DFT results

Calculations on rhombohedral Li2NbSbO6 in R3 (cell parameters taken from Li2NbBiO6) with DFT (PBEsol) yield a nearest-neighbor distance averaged over all atoms of 2.004 Å and a mean Sb-site bond distance (CN = 6) of 2.021 Å.

Calculations on rhombohedral Hf3Si3N8 in R3 with MACE-MPA-0+D3(BJ) (machine-learned potential) yield a ΔE_f of -1.30 eV per atom.

As measured, SrHfO3 (monoclinic) has a formation enthalpy of -1827 kJ/mol. With MACE-MPA-0+D3(BJ) (machine-learned potential), we obtain for SrHfO3 in P4/mbm a ΔE_f of -3.64 eV per atom.

With SevenNet-0 (machine-learned potential), we obtain for TaNbC2 in P4/mmm a lowest optical phonon frequency at Γ (imaginary shown as negative) of 86.62 1/cm.

With r2SCAN meta-GGA, we obtain for orthorhombic Hf4CN3 in Cmmm (under biaxial strain of +2% in the (100) plane) a lattice parameter a of 6.360 Å, a cell parameter along the b axis of 9.267 Å, a c-axis length of 3.274 Å, a density of 13.22 g/cm^3, a nearest-neighbor distance averaged over all atoms of 2.278 Å and a shortest Hf–neighbor distance in the first coordination shell of 2.268 Å.

Measurements on WN (P-6m2) find a bulk modulus of 342 GPa (powder, hydrostatic volume compression). With DFT (PBEsol), we obtain for WC-type WN a B_0 of 406 GPa.

With PET-OMat-S (machine-learned potential), we obtain for tetragonal Al5Sb3As2 in I-4m2 (remark: without LO-TO splitting) a highest optical phonon frequency at Γ of 348 1/cm.

With PET-OMat-S (machine-learned potential), we obtain for orthorhombic ScNbSi2 (scandium niobium silicide) in Pmn21 a ΔE_f of -0.71 eV per atom.

With r²SCAN+D3(BJ), we obtain for InGa3Te4 in P3m1 a cell volume per atom of 31.7 Å3/atom.

With PW91, we obtain for triclinic GaAlInP3 (gallium aluminum indium phosphide) in P1 (remark: doubtful: it includes the strain energy of another functional's geometry) an energy measured from that of the P3m1 ordering with an unlike-pair fraction of 33% of -9.412 meV atom⁻¹.

With DFT (PBE), we obtain for IrCo3 in P-6m2 (+2% biaxial strain in the (0001) plane) a DOS within ~0.2 eV of E_F of 1.262 states/eV per atom, a mean carrier speed at the Fermi energy of 2.586 10⁵ m/s, a spin polarisation near the Fermi level of -5.08 % and a maximum spin magnetic moment on a single atom of 1.755 μ_B.

With DFT (PBE), we obtain for monoclinic Mn-Pt-Pd compound Mn5Pt2Pd3 in P2/m a cell volume per atom of 15.2 Å3/atom.

Calculations on RuCoNi in P21/m (+1.5% biaxial strain in the (100) plane) with vdW-DF2 yield a net spin moment of 0.55 μ_B/atom.

With PBE0@PBE, we obtain for tetragonal Ba2HfZrO6 (barium hafnium zirconium oxide) in P4/mmm (pressure: 4.5 GPa) a computed E_g (direct) of 6.115 eV.

In experiments on HfTiO4 (orthorhombic, Pbcn), the optical gap is 3.42 eV (film, as deposited, indirect allowed transition, XPS Hf:Ti 0.48:0.52, optical absorption). With GW (G0W0 from PBE), we obtain for HfTiO4 in I-4m2 (+1% biaxial strain in the (001) plane) a computed band gap of 3.87 eV.

With DFT (PBE), we obtain for orthorhombic GeSi2O6 in C222 a lattice parameter a of 5.167 Å, a cell parameter along the b axis of 9.104 Å, a c-axis length of 5.698 Å, a density of 2.785 g/cm^3, a nearest-neighbor distance averaged over all atoms of 1.637 Å and a shortest Ge–neighbor distance in the first coordination shell of 1.744 Å.

Calculations on monoclinic Mg3CdZn4Te8 (magnesium cadmium zinc telluride) in Pm with MACE-MPA-0 (machine-learned potential) yield a lowest optical phonon frequency at Γ (imaginary shown as negative) of 27.64 1/cm.

Calculations on trigonal InGa3As2Sb2 in P3m1 (under biaxial strain of +2.4% in the (0001) plane) with PW91 yield a cell volume per atom of 29.5 Å3/atom.

Calculations on CoAsP in Pbca with DFT (PBE) yield a ΔE_f of -0.44 eV per atom.

With HSE06 hybrid DFT, we obtain for half-Heusler HfPtGe a computed band gap of 1.49 eV.

Calculations on hexagonal Mg-Co-Cu compound Mg4CoCu in P6222 with DFT (PBE) yield a cell volume per atom of 17.7 Å3/atom.

Calculations on a sheet of InScSTe2 (-2% biaxial strain in its plane) with DFT (PBEsol) yield a strain energy E_s of 8.468 meV atom⁻¹ and a mean in-plane 2D stress (positive = tensile) of -2.327 N/m.

Calculations on monoclinic Nb2WTiO8 (niobium tungsten titanium oxide) in Pm (under biaxial strain of -0.8% in the (001) plane) with MACE-MPA-0 (machine-learned potential) yield a strain energy E_s of 0.799 meV atom⁻¹ and an average in-plane normal stress (+ tensile, − compressive) of -1.339 GPa.

Calculations on PtPd2Cd in C2/m (+2.25% biaxial strain in the (100) plane) with PET-MAD-S 1.6 (machine-learned potential) yield an average in-plane normal stress (+ tensile, − compressive) of 4.204 GPa.

Calculations on monoclinic GeSi2N4 in Pm (-3% (100) biaxial strain, out-of-plane dimension fixed) with GFN1-xTB (tight binding) yield a CBM effective mass of 0.85 m_0.

With HSE06 hybrid DFT, we obtain for Sn5SSeTe3 in I4mm a computed band gap of 0.22 eV.

Calculations on SiGe in Cm (-1.6% biaxial strain in the (010) plane) with r2SCAN meta-GGA yield a strain energy E_s of 7.045 meV atom⁻¹ and an average in-plane normal stress (+ tensile, − compressive) of -3.326 GPa.

Calculations on tetragonal KYTi2O6 (potassium yttrium titanium oxide) in P4/mmm with DFT (PBE) yield a computed E_g (direct) of 2.054 eV.

Calculations on an isolated sheet of ScGe2SbS5 with DFT (PBE) yield a lattice parameter a of 3.840 Å, a nearest-neighbor distance averaged over all atoms of 2.650 Å and a vertical distance between the top and bottom atoms of 12.48 Å.

Calculations on trigonal In2GaAl3Sb6 (indium gallium aluminum antimonide) in P3m1 with DFT (PBE) (remark: without LO-TO splitting) yield a highest optical phonon frequency at Γ of 307 1/cm.

Calculations on monoclinic Cd2SSe in Pm with DFT (PBEsol) yield a CBM effective mass of 0.08 m_0.

Calculations on monoclinic Mo4SSe6Te in Pm (uniaxially strained by +4.5% along [010]) with SevenNet-l3i5+D3(BJ) (machine-learned potential) yield a cell volume per atom of 20.5 Å3/atom.